Simulation summary

Formula	Symmetry	System	experimental value	Theory	Result
ReO3 (rhenium trioxide)	P6_322	tantalum replacing rhenium (Ta(Re)), under +1.5% of biaxial strain in the (0001) plane, 1 in 6	-	PBEsol	lattice constant a 4.920 Å; lattice constant c 4.458 Å; mean distance from the doped site to its 6 nearest neighbours 1.970 Å; change in volume per atom 1.385 %
AlGa4InN6	P3m1	-	-	PBE	lattice constant a 3.259 Å; lattice constant c 16.01 Å
Ag3I4Li	P-43m	zinc replacing lithium (Zn(Li)), 1 in 4	-	PBEsol	lattice constant a 6.440 Å; mean distance from the doped site to its 4 nearest neighbours 2.828 Å; change in volume per atom 0.945 %
Cs2Cu2Se4Ti	P4_2/mcm	-	a = 5.852 Å (153 K, X-ray diffraction)	PBEsol	lattice constant a 5.781 Å; lattice constant c 14.22 Å
BaSrZr2O6	Imm2	F substituting for O (site 3 of 3), 16.7% F	-	r2SCAN	lattice constant a 5.922 Å; lattice constant b 8.464 Å; lattice constant c 5.897 Å; mean distance from the doped site to its 2 nearest neighbours 2.261 Å; change in volume per atom 2.438 %
NbSi2 (niobium disilicide)	P3_112	tantalum replacing niobium (Ta(Nb)), 1 in 9	-	r2SCAN	lattice constant a 4.791 Å; lattice constant c 6.576 Å; mean distance from the doped site to its 10 nearest neighbours 2.706 Å; change in volume per atom -0.082 %
211 MAX phase AlCTi2	-	manganese replacing titanium (Mn(Ti)), 1 in 16	-	PBEsol	lattice constant a 3.018 Å; lattice constant c 13.56 Å; mean distance from the doped site to its 3 nearest neighbours 1.988 Å; change in volume per atom -1.890 %
BaMg2Si3Zn2	P-4m2	-	-	PBEsol	lattice constant a 4.453 Å; lattice constant c 8.159 Å
cubic barium stannate	-	-	a = 4.11 Å (cubic)	PBE	lattice constant a 4.181 Å
MoSSe3W	Pmn2_1	phosphorus replacing selenium (P(Se)) (site 2 of 3), 16.7% P	-	PBE+D3(BJ)	lattice constant a 3.248 Å; lattice constant b 12.23 Å; lattice constant c 5.619 Å; mean distance from the doped site to its 3 nearest neighbours 2.417 Å; change in volume per atom -3.198 %
α-germanium monosulfide	-	bromine replacing sulfur (Br(S)), under +1.2% of biaxial strain in the (100) plane, 6.25% Br	-	rev-vdW-DF2	lattice constant a 10.61 Å; lattice constant b 3.732 Å; lattice constant c 4.331 Å; mean distance from the doped site to its 3 nearest neighbours 2.860 Å; change in volume per atom 0.619 %
Zn2SSe	P3m1	-	-	PBEsol	lattice constant a 3.879 Å; lattice constant c 19.06 Å
CdFe2Sb2P6O24	R-3	-	a = 8.313, c = 21.996 Å (295 K, powder X-ray diffraction)	PBE	lattice constant a 8.473 Å; lattice constant c 22.28 Å; density 3.731 g/cm³; mean distance to the nearest neighbour 1.616 Å; mean distance from Fe to its 6 nearest neighbours 2.029 Å
Hf3O8Sn	Immm	bismuth replacing hafnium (Bi(Hf)) (site 1 of 2), 1 in 6	-	r2SCAN	lattice constant a 6.503 Å; lattice constant b 6.832 Å; lattice constant c 6.860 Å; mean distance from the doped site to its 6 nearest neighbours 2.200 Å; change in volume per atom 2.775 %
RuSi2	Fm-3m	-	-	PBEsol	lattice constant a 5.627 Å; density 5.863 g/cm³; mean distance to the nearest neighbour 2.436 Å; mean distance from Ru to its 8 nearest neighbours 2.436 Å
LiNa2O6Rh3	C2/m	-	-	r2SCAN	lattice constant a 5.364 Å; lattice constant b 9.284 Å; lattice constant c 5.301 Å; density 6.119 g/cm³; mean distance to the nearest neighbour 2.117 Å; β of the conventional cell 109.8 °